orthorhombic WTaCN in Pmm2, no. 25
functional: PBE+SOC
theoretical E_g: 0.00 eV

trigonal ReTiS2Se2 in P3m1, no. 156
functional: DFT (PBEsol)
average DOS within approximately ±0.2 eV of the Fermi level: 0.777 states/eV per atom

monoclinic VTa3O10 in Pm, no. 6
functional: DFT (PBE)
hole conductivity effective mass (directional harmonic mean): 3.154 m_0

cubic BaSnO3 in Pm-3m, +2% biaxial strain in the (111) plane
functional: PW91
theoretical E_g: 0.23 eV
measured: unstrained BaSnO3 (cubic perovskite, Pm-3m): band gap 3.0 eV (indirect, approximate)

tetragonal ZrHfO4 in P4/mmm, no. 123
functional: r2SCAN meta-GGA
ΔE_f: -3.80 eV/atom

trigonal SnSi3 in P3m1, no. 156, at 2 gigapascals
functional: PET-OMat-S (machine-learned potential)
volume per atom: 23.3 Å³ per atom

monoclinic VZr2N3 in C2/m, no. 12, under biaxial strain of -1% in the (001) plane
functional: DFT (PBEsol)
magnetization M: 0.00 μB per atom

tetragonal WTiO5 in I4mm, no. 107, in the HfWO5 lattice
functional: DFT (PBEsol)
remark: doubtful
electron band mass: 0.40 m_0

hcp Zn
functional: DFT (PBEsol)
ρ_calc: 7.549 g/cc
average distance from each atom to its closest neighbor: 2.584 Å
a: 2.584 Å
lattice constant c: 4.972 Å
average Zn-site bond length (12 nearest neighbors): 2.742 Å
measured: density 7.14 g/cm³ (hcp, 293 K), a = 2.66, c = 4.94 Å (hexagonal)

CuAu-type GaInAs2
functional: DFT (PBEsol)
remark: without LO-TO splitting
highest Γ-point phonon frequency: 237 cm^-1

orthorhombic CoLaO3 in Imma, no. 74, ferromagnetically ordered
functional: DFT (PBEsol)
volume per atom: 10.9 Å³ per atom
measured: CoLaO3 (Pm-3m): volume 11.15 Å³/atom (diffraction)

trigonal Cd2SSe in P3m1, no. 156, P3m1 ordering, 50% unlike pairs
functional: vdW-DF-C09
remark: doubtful: it includes the strain energy of another functional's geometry
total energy minus that of the P3m1 configuration in which 25% of pairs are unlike: 0.309 meV atom⁻¹

TaVCN in Pmm2, -0.75% uniaxial strain along [100]
functional: PBE+rVV10L
theoretical E_g: 0.00 eV

rhombohedral Au4BaP2 in R-3m, no. 166
functional: DFT (PBE)
theoretical E_g: 0.00 eV

ZrPbS in P4/nmm
functional: DFT (PBEsol)
remark: doubtful
N(E_F): 0.374 states/eV per atom

monoclinic GaMnS2I in P2/m, no. 10
functional: DFT (PBEsol)
theoretical E_g: 0.00 eV

tetragonal HfSnO4 in I4_1md, no. 109
functional: DFT (PBE)
softest optical mode frequency at q = 0 (negative if unstable): 73.27 cm^-1
mean high-frequency relative permittivity: 4.601
zero-frequency electronic refractive index (directional average): 2.145
birefringence Δn (n_e − n_o): 0.124

tetragonal AuPtTi2 in P4/mmm, no. 123
functional: RPBE
theoretical E_g: 0.00 eV

ScInN2 in P4/mmm
functional: DFT (PBE)
theoretical E_g: 0.41 eV

ZnTeMoO6, nanosheet, in the CdTeMoO6 lattice
functional: DFT (PBEsol)
electron affinity (EA): 4.79 eV

orthorhombic Zr5HfN6 in Pmmm, no. 47
functional: PET-OMat-S (machine-learned potential)
modulus of rigidity (Hill average): 129.8 GPa
Young's modulus (Voigt–Reuss–Hill average): 329.7 GPa

Cd4ZnSe5 in I-4m2, +1.6% uniaxial strain along [001], other dimensions held
functional: HSEsol
theoretical minimum direct band gap: 1.407 eV

β-Si3N4, P63/m starting geometry
functional: DFT-LDA
mean high-frequency relative permittivity: 4.309
measured: electronic permittivity 4

tetragonal Ge2AlTaO6 in P4/mmm, no. 123
functional: DFT (PBEsol)
remark: doubtful
hole conductivity effective mass (directional harmonic mean): 0.443 m_0

hexagonal V2ScN2Br in P-6m2, no. 187
functional: PET-OMat-S (machine-learned potential)
modulus of rigidity (Hill average): 90.81 GPa
Young's modulus (Voigt–Reuss–Hill average): 216.3 GPa
C11: 241.9 GPa
C12: 27.68 GPa
C13: 42.07 GPa
C33: 366.4 GPa

Ge2S3Se, nanosheet
functional: DFT (PBEsol)
ΔE_f: -0.22 eV/atom

Mn2P2S3Te3, sheet
functional: DFT (PBEsol)
remark: doubtful
E_vac − E_F: 4.85 eV

monoclinic Nb2Zr4CN5 in Pm, no. 6, under biaxial strain of +2% in the (100) plane
functional: DFT (PBE)
average DOS within approximately ±0.4 eV of the Fermi level: 0.353 states/eV per atom

trigonal Ge3Si in P3m1, no. 156
functional: HSE06 hybrid DFT
theoretical E_g: 0.81 eV

rhombohedral SnSi6C7 in R3m, no. 160
functional: PET-OMat-S (machine-learned potential)
softest optical mode frequency at q = 0 (negative if unstable): 76.24 cm^-1

AlB3N4 in C2/m, +0.5% biaxial strain in the (001) plane
functional: r2SCAN+rVV10
volume per atom: 9.0 Å³ per atom

orthorhombic Mo3WS8 in Imm2, no. 44
functional: PET-OMAD-S (machine-learned potential)
remark: doubtful: it includes the strain energy of another functional's geometry
ΔE_f: -0.96 eV/atom